Crystal  Symmetry  Case  Method  Remark  Result  observed
Au<sub>5</sub>Ag<sub>4</sub>Ge  P4/mmm, tetragonal  -  SevenNet-l3i5 (machine-learned potential)  -  bulk modulus 108 GPa  -
Mg<sub>6</sub>Pd<sub>2</sub>Zn  P-3m1, trigonal  -  PET-OMAD-S (machine-learned potential)  -  bulk modulus 63 GPa  -
In3SbTe6  P21/m  Pb substituting for Sb, 1 in 4  BEEF-vdW  -  calculated electronic gap between occupied and empty levels 0.000 eV  -
Cd4HgS3Te2  Cm  (010) surface, 4.3 Å film  HISS  doubtful: it includes the strain energy of another functional's geometry  surface energy per unit area 0.24 J/m²  -
Cu2MoBr6  -  sheet  HISS  -  calculated electronic gap between occupied and empty levels 1.275 eV; maximum local spin moment 1.687 Bohr magnetons  -
Zr2V3Al  R-3m  Sn substituting for Al, 1 in 4  r²SCAN+SOC  -  electronic DOS in a window of about ±0.4 eV centered on the Fermi energy 1.459 states/eV per atom  -
(1 0 0)-oriented MnBiS<sub>2</sub>Br surface  C2/m, monoclinic  12.5 Å film  DFT-r2SCAN  not the ground state  surface energy per unit area 0.40 J/m²  -
Mg<sub>3</sub>HgZn<sub>2</sub>Te<sub>6</sub>  P3m1, trigonal  Tl replacing Hg (Tl<sub>Hg</sub>), 1 in 4  r²SCAN+rVV10  doubtful: the moment doesn't fit the electron count, so bands are partly filled on this k-mesh  total magnetic moment per cell 0.556 Bohr magnetons; maximum local spin moment 0.101 Bohr magnetons  -
ScZnSn  Pnma, orthorhombic  neutral Zn antisite on the Sn site (Zn<sub>Sn</sub>), 24-atom cell, from the pure elements  DFT (LDA)  doubtful: it includes the strain energy of another functional's geometry  defect formation enthalpy ΔH<sub>f</sub> 0.42 eV  -
TlGeSbBr<sub>6</sub>  P312, trigonal  -  PET-OMat-S (machine-learned potential)  -  C<sub>44</sub> 5.13 GPa; Voigt-Reuss-Hill Poisson ratio ν<sub>VRH</sub> 0.332; polycrystalline longitudinal elastic wave velocity v<sub>l</sub> 2.123 km s⁻¹; shear sound speed (polycrystalline) 1.065 km s⁻¹; Θ<sub>D</sub> (elastic) 105.7 K  -
MgPb<sub>2</sub>Sn<sub>2</sub>Te<sub>5</sub>  Cm, monoclinic  -  DFT-HSE06  -  calculated VBM–CBM gap 0.60 eV  -
(0 1 0)-oriented Sc<sub>3</sub>As<sub>2</sub>S surface  Immm, orthorhombic  5.3 Å film  DFT-r2SCAN  -  electronic DOS in a window of about ±0.2 eV centered on the Fermi energy 0.373 states/eV per atom  -
B<sub>2</sub>PSb  R3m, rhombohedral  -  DFT-r2SCAN  -  lattice parameter along the a axis 3.469 Å; c 17.08 Å  -
(0 0 1)-oriented Nb<sub>2</sub>Ni<sub>7</sub> surface  C2/m, monoclinic  11.7 Å film  DFT-r2SCAN  -  E<sub>vac</sub> − E<sub>F</sub> 5.10 eV  -
Y8Sn5Bi  I-4  neutral H interstitial, 28-atom cell  DFT-HSE06  -  electronic DOS in a window of about ±0.4 eV centered on the Fermi energy 0.502 states/eV per atom  -
Ba<sub>4</sub>ScNb<sub>3</sub>O<sub>12</sub>  Im-3m, cubic  neutral vacant O site (Va<sub>O</sub>) (next to 1 Nb and 1 Sc), 40-atom cell  DFT-r2SCAN  -  electronic DOS in a window of about ±0.4 eV centered on the Fermi energy 0.298 states/eV per atom  -
NiAg<sub>7</sub>Au<sub>4</sub>In<sub>4</sub>  P-43m, cubic  -  DFT-PBEsol  -  atomic volume 17.4 Å3/atom  -
monoclinic Ca2RhGeSn  C2/m, No. 12  -  PET-MAD-S 1.6 (machine-learned potential)  -  VRH shear modulus G 32.50 GPa; E<sub>Hill</sub> 81.90 GPa; Voigt-Reuss-Hill Poisson ratio ν<sub>VRH</sub> 0.260; polycrystalline longitudinal elastic wave velocity v<sub>l</sub> 4.363 km s⁻¹; shear sound speed (polycrystalline) 2.485 km s⁻¹; Θ<sub>D</sub> (elastic) 286.6 K  -
CaPb<sub>4</sub>S<sub>5</sub>  Immm, orthorhombic  -  DFT-PBEsol  -  E<sub>f</sub> -0.87 eV per atom  -
molybdenum ditelluride  P-6m2, hexagonal  two-dimensional structure, 1 layer  DFT (LDA)  -  electron affinity 3.89 eV  MoTe2 (P63/mmc): electron affinity = 4.14 eV (film, 5.6 nm, UPS valence edge combined with the Tauc gap)
Zr<sub>5</sub>CdPb<sub>3</sub>  P6<sub>3</sub>/mcm, hexagonal  neutral Cd antisite on the Pb site (Cd<sub>Pb</sub>), 36-atom cell, from the pure elements  PET-OMat-S (machine-learned potential)  -  defect formation enthalpy ΔH<sub>f</sub> 0.69 eV  -
RaSrBr4  R-3m  neutral Br vacancy (4-fold site), 24-atom cell  TASK  -  total magnetic moment per cell 0.998 Bohr magnetons; maximum local spin moment 0.025 Bohr magnetons  -
V<sub>3</sub>Cr<sub>4</sub>  R-3, rhombohedral  -  DFT-HSE06  -  electronic DOS in a window of about ±0.4 eV centered on the Fermi energy 0.626 states/eV per atom  -
Ca3Ag3Ga  P-1  -  DFT-PBEsol  -  electronic DOS in a window of about ±0.4 eV centered on the Fermi energy 0.586 states/eV per atom  -